compound & symmetry & case & functional & remark & result & expt. \\
\hline
ZrNiCu & P-62m & -0.75% uniaxial strain along [1-100] & GGA-PBE & - & near-Fermi-level density of states (DOS, window half-width ≈ 0.2 eV) 0.757 states/eV per atom; energy relative to the unstrained structure 0.242 meV per atom; axial stress under uniaxial loading (tensile positive) -0.693 GPa & - \\
hexagonal MoZrN$_{2}$ & P$\bar{6}$m2, no. 187 & - & r2SCAN+SOC & - & near-Fermi-level density of states (DOS, window half-width ≈ 0.2 eV) 0.359 states/eV per atom & - \\
Ni2PI & Cm & +3.6% biaxial strain in the (001) plane & PBE+SOC & - & near-Fermi-level density of states (DOS, window half-width ≈ 0.2 eV) 0.715 states/eV per atom & - \\
trigonal Ge$_{2}$Ga$_{2}$Se$_{5}$ & P$\bar{3}$m1, no. 164 & - & LDA+SOC & - & near-Fermi-level density of states (DOS, window half-width ≈ 0.2 eV) 0.201 states/eV per atom & - \\
rhombohedral Si$_{5}$CGe$_{4}$ & R3m, no. 160 & uniaxial [0001] strain of -2% & r²SCAN & - & near-Fermi-level density of states (DOS, window half-width ≈ 0.2 eV) 0.052 states/eV per atom; energy relative to the unstrained structure 5.162 meV per atom; axial stress under uniaxial loading (tensile positive) -4.294 GPa & - \\
orthorhombic ZrVMn & Imma, no. 74 & - & GGA-PBE & - & near-Fermi-level density of states (DOS, window half-width ≈ 0.2 eV) 0.853 states/eV per atom & - \\
cubic NiAs$_{2}$ & Fm$\bar{3}$m, no. 225 & uniaxial [110] strain of +0.5% & GGA-PBE & - & near-Fermi-level density of states (DOS, window half-width ≈ 0.2 eV) 0.326 states/eV per atom; mean Fermi velocity ⟨v$_{F}$⟩ 5.455 10⁵ m/s; energy relative to the unstrained structure 0.068 meV per atom; axial stress under uniaxial loading (tensile positive) 0.296 GPa & - \\
hexagonal MoReS$_{4}$ & P$\bar{6}$m2, no. 187 & - & r²SCAN & - & near-Fermi-level density of states (DOS, window half-width ≈ 0.2 eV) 0.633 states/eV per atom & - \\
body-centered cubic Ni & - & - & GGA-PBEsol & - & near-Fermi-level density of states (DOS, window half-width ≈ 0.2 eV) 1.685 states/eV per atom; mean Fermi velocity ⟨v$_{F}$⟩ 2.679 10⁵ m/s; spin polarization near E$_{F}$ -57.34 %; maximum spin magnetic moment on a single atom 0.549 Bohr magnetons & Ni (Fm-3m): ordered moment = 0.6 μB (for Ni, reduced to saturation at 0 K) \\
hexagonal LuCuSn & P6$_{3}$mc, no. 186 & (10$\bar{1}$0) biaxial strain, ε$_{∥}$ = +1.6%, ε$_{⊥}$ = 0 & GGA-PBEsol & - & near-Fermi-level density of states (DOS, window half-width ≈ 0.2 eV) 0.157 states/eV per atom; energy relative to the unstrained structure 5.743 meV per atom; half-trace of the in-plane stress tensor (compression negative) 3.072 GPa & - \\
trigonal Zr$_{2}$CoCuSn$_{2}$ & P3m1, no. 156 & - & GGA-PBE & doubtful & near-Fermi-level density of states (DOS, window half-width ≈ 0.2 eV) 0.137 states/eV per atom & - \\
orthorhombic TaTi$_{2}$VSi$_{4}$ & Pmmm, no. 47 & (001) biaxial strain, ε$_{∥}$ = -3.6%, ε$_{⊥}$ = 0 & GGA-PBE & - & near-Fermi-level density of states (DOS, window half-width ≈ 0.2 eV) 0.522 states/eV per atom; energy relative to the unstrained structure 38.76 meV per atom; half-trace of the in-plane stress tensor (compression negative) -12.76 GPa & - \\
trigonal Ti$_{3}$W$_{2}$Cu$_{5}$ & P3m1, no. 156 & under an applied pressure of 10 GPa & GGA-PBEsol & doubtful: the average over energy may be far from the value at the Fermi level itself, and can even change the other way & near-Fermi-level density of states (DOS, window half-width ≈ 0.2 eV) 0.883 states/eV per atom & - \\
tetragonal LaScAlN$_{3}$ & I4mm, no. 107 & in the unit cell of YScAlN$_{3}$ & GGA-PBEsol & doubtful & near-Fermi-level density of states (DOS, window half-width ≈ 0.2 eV) 0.063 states/eV per atom & - \\
PbSnSe$_{3}$ & - & sheet, uniaxial strain ε$_{yy}$ = +1.2%, y in-plane and ⊥ shortest lattice vector & LDA (VWN) & - & near-Fermi-level density of states (DOS, window half-width ≈ 0.2 eV) 0.380 states/eV per atom & - \\
cubic MoNi$_{2}$Al & Fm$\bar{3}$m, no. 225 & - & r²SCAN & - & near-Fermi-level density of states (DOS, window half-width ≈ 0.2 eV) 0.750 states/eV per atom; mean Fermi velocity ⟨v$_{F}$⟩ 3.472 10⁵ m/s; arithmetic mean of the Voigt and Reuss shear moduli 51.52 GPa; aggregate Young's modulus Y (VRH) 143.2 GPa; elastic stiffness c11 235.5 GPa; elastic stiffness c12 205.4 GPa & - \\
tetragonal MnPtNi$_{6}$ & P4/mmm, no. 123 & - & vdW-DF-C09 & - & near-Fermi-level density of states (DOS, window half-width ≈ 0.2 eV) 1.581 states/eV per atom; spin polarization near E$_{F}$ -28.86 %; maximum spin magnetic moment on a single atom 3.033 Bohr magnetons & - \\
orthorhombic FeB$_{4}$ & - & under an applied pressure of 2.5 GPa & r²SCAN & - & near-Fermi-level density of states (DOS, window half-width ≈ 0.2 eV) 0.304 states/eV per atom & - \\
hexagonal ReSTe & P$\bar{6}$m2, no. 187 & under an applied pressure of 8 GPa & GGA-PBE & - & near-Fermi-level density of states (DOS, window half-width ≈ 0.2 eV) 0.722 states/eV per atom; spin polarization near E$_{F}$ 14.11 %; maximum spin magnetic moment on a single atom 0.353 Bohr magnetons & - \\
tetragonal TiInP$_{2}$ & P4/mmm, no. 123 & in the unit cell of ScInP$_{2}$ & rVV10 & - & near-Fermi-level density of states (DOS, window half-width ≈ 0.2 eV) 0.678 states/eV per atom; mean Fermi velocity ⟨v$_{F}$⟩ 3.995 10⁵ m/s; spin polarization near E$_{F}$ 46.98 %; maximum spin magnetic moment on a single atom 0.450 Bohr magnetons & - \\
YAu2 & I4/mmm & on the lattice of ScAu2 & AM05 & - & near-Fermi-level density of states (DOS, window half-width ≈ 0.2 eV) 0.329 states/eV per atom; mean Fermi velocity ⟨v$_{F}$⟩ 6.972 10⁵ m/s & - \\
Hf2TaNbC4 & C2/m & -1.5% biaxial strain in the (001) plane & GGA-PBE & - & near-Fermi-level density of states (DOS, window half-width ≈ 0.2 eV) 0.289 states/eV per atom; energy relative to the unstrained structure 10.96 meV per atom; half-trace of the in-plane stress tensor (compression negative) -10.12 GPa & - \\
rhombohedral AgCrSeTe & R3m, no. 160 & biaxially strained by -3% in the (0001) plane & optB88-vdW & - & near-Fermi-level density of states (DOS, window half-width ≈ 0.2 eV) 0.491 states/eV per atom; mean Fermi velocity ⟨v$_{F}$⟩ 3.548 10⁵ m/s; spin polarization near E$_{F}$ 95.67 %; maximum spin magnetic moment on a single atom 3.173 Bohr magnetons; energy relative to the unstrained structure 8.020 meV per atom; half-trace of the in-plane stress tensor (compression negative) -1.312 GPa & - \\
LiFeZr2O6 & Pmm2 & at 8 GPa & GGA-PBEsol & - & near-Fermi-level density of states (DOS, window half-width ≈ 0.2 eV) 0.364 states/eV per atom; spin polarization near E$_{F}$ -76.90 %; maximum spin magnetic moment on a single atom 3.856 Bohr magnetons & - \\
HfTaNb2N4 & P2/m & at 7.5 GPa & r²SCAN & - & near-Fermi-level density of states (DOS, window half-width ≈ 0.2 eV) 0.371 states/eV per atom & - \\
cubic PdCuNiSn & F$\bar{4}$3m, no. 216 & in the unit cell of AgCuNiSn & LDA (VWN) & - & near-Fermi-level density of states (DOS, window half-width ≈ 0.2 eV) 0.530 states/eV per atom; mean Fermi velocity ⟨v$_{F}$⟩ 6.738 10⁵ m/s; maximum spin magnetic moment on a single atom 0.000 Bohr magnetons & - \\
ScN & P63/mmc & started as P-3m1 & GGA-PBE & - & near-Fermi-level density of states (DOS, window half-width ≈ 0.2 eV) 0.080 states/eV per atom; arithmetic mean of the Voigt and Reuss shear moduli 104.9 GPa; aggregate Young's modulus Y (VRH) 265.4 GPa; total energy with respect to the NaCl-type structure 255.5 meV per atom; Poisson's ratio (Hill) 0.265; longitudinal wave speed c$_{L}$ in a polycrystal 8.809 km/s & - \\
trigonal CoPd & P3m1, no. 156 & FM & WC & - & near-Fermi-level density of states (DOS, window half-width ≈ 0.2 eV) 1.211 states/eV per atom; spin polarization near E$_{F}$ -63.16 %; maximum spin magnetic moment on a single atom 2.022 Bohr magnetons & CoPd (alloy, Fm-3m): ordered moment = 2 μB (for Co, neutron diffuse scattering) \\
tetragonal Pb$_{2}$TiTaO$_{6}$ & P4/mmm, no. 123 & - & r2SCAN+rVV10 & - & near-Fermi-level density of states (DOS, window half-width ≈ 0.2 eV) 0.299 states/eV per atom & - \\
rhombohedral Sn$_{3}$Si$_{5}$ & R3m, no. 160 & in the unit cell of Ge$_{3}$Si$_{5}$ & GGA-PBEsol & - & near-Fermi-level density of states (DOS, window half-width ≈ 0.2 eV) 0.102 states/eV per atom & - \\
hexagonal HfMoN$_{2}$ & P$\bar{6}$m2, no. 187 & in the unit cell of HfZrN$_{2}$ & revPBE & doubtful: the average over energy may be far from the value at the Fermi level itself, and can even change the other way & near-Fermi-level density of states (DOS, window half-width ≈ 0.2 eV) 0.735 states/eV per atom & - \\
hexagonal MoIr$_{9}$ & P$\bar{6}$m2, no. 187 & - & GGA-PBEsol & - & near-Fermi-level density of states (DOS, window half-width ≈ 0.2 eV) 1.058 states/eV per atom & - \\